Task: estimate the DFT-r2SCAN result for a Ta_Zr center (site 1 of 2) in ordered Hf0.25Zr0.5Ti0.25Si in Pm (12.5% Ta doping).
Answer: a 5.205 Å, lattice constant b 3.737 Å, lattice parameter c 6.832 Å, mean dopant-site bond length (CN = 7) 2.714 Å and volumetric strain based on volume per atom -1.121 %

Task: estimate the DFT-PBE result for a (110) film of ScS (about 11 Å thick, with La for the outermost Sc).
Answer: WF 2.24 eV

Task: estimate the PET-MAD-S 1.6 (machine-learned potential) result for alumotantite (aluminium tantalate).
Answer: mean atomic volume 10.0 Å3/atom
In the lab, AlTaO4 (Pbcn) shows a volume of 10.06 Å³/atom (diffraction).

Task: estimate the DFT (LDA) result for a (100) thin film of PtNi (≈9-Å-thick layer, film plane {111} in the underlying cubic frame, outermost Pt exchanged for Cu).
Answer: magnetic moment per atom 0.35 μ_B/atom